Calculations on O5 P1 Tc1 in #85 with HSE06 yield a calculated band gap of 2.6 eV.

With r²SCAN+U, we obtain for Lu1 O4 W1 in #13 a calculated band gap of 1.5 eV.

Calculations on Mg4 N24 O1 P12 Zn4 in #215 with HSE06 yield a calculated band gap of 3.9 eV.

Calculations on ordered Bi₂Se₁.₅S₁.₅ in #26 with HSE06 yield a calculated band gap of 1.7 eV.

With r2SCAN, we obtain for Ta3Ge2C2 in R-3m a calculated band gap of 0.0 eV.

Calculations on Mg1 N2 Sn1 in #115 with an optimally tuned hybrid with spin-orbit coupling yield a calculated band gap of 2.2 eV. Experimentally, Mg1 N2 Sn1 (alloy, Fm-3m) has a band gap of 2.3 eV.

With r2SCAN, we obtain for Hf4 N8 Y3 in #12 a calculated band gap of 0.0 eV.

With HSE06, we obtain for Rh1 S14 V7 in #147 a calculated band gap of 0.3 eV.